Within HSE, monoclinic Cd₃In₂Sn₃O₁₂ in P2₁/m is found to have a theoretical band gap E_g of 2.32 eV.
Within r²SCAN, rhombohedral Ni₈In₇SnO₂₄ in R3 is found to have a theoretical band gap E_g of 0.00 eV.
Within HSE06 with spin-orbit coupling, tetragonal Ag₂CuSbS₄ in I4̄2m is found to have a theoretical band gap E_g of 0.67 eV.
cubic La₆Be₃Sc₄Si₃O₂₄ in I4̄3d was studied in HSE, where its theoretical band gap E_g equals 4.59 eV.
Experimentally, SrSiN2 (P21/c) has a band gap of 4.2 eV (powder, diffuse reflectance). Within HSE, monoclinic SrSiN₂ in P2₁/c is found to have a theoretical band gap E_g of 4.08 eV.
monoclinic Cd₂₀PdSe₂₁ in C2/m was studied in HSE, where its theoretical band gap E_g equals 0.54 eV.
triclinic Mg₇Ni₄V₄O₁₇ in P1̄ was studied in HSE, where its theoretical band gap E_g equals 3.05 eV.
MgSi4C4O in R3m was studied in HSEsol, where its theoretical band gap E_g equals 3.05 eV.
Within GW (G₀W₀@r²SCAN), orthorhombic ThTe₂ in Pnma (start: r²SCAN) is found to have a theoretical band gap E_g of 0.82 eV.
Within r²SCAN, BaSr(O2)2 in C2/m is found to have a theoretical band gap E_g of 3.50 eV.
rhombohedral AgCuReCl₆ in R3 was studied in r²SCAN+rVV10, where its theoretical band gap E_g equals 1.17 eV.
Within HSE, monoclinic Sr₅LaV₂O₇N₃ in P2₁ is found to have a theoretical band gap E_g of 3.31 eV.
LiMgInTe3 in P1 was studied in HSEsol, where its theoretical band gap E_g equals 2.31 eV.
CuGe7V16O48 in P-1 was studied in r²SCAN+U, where its theoretical band gap E_g equals 0.32 eV.
Within HSE, monoclinic Be₈BCl₃F₁₆ in P2 is found to have a theoretical band gap E_g of 6.42 eV.
Within HSE, monoclinic Ga₁₁AlO₁₈ in Cm is found to have a theoretical band gap E_g of 4.42 eV.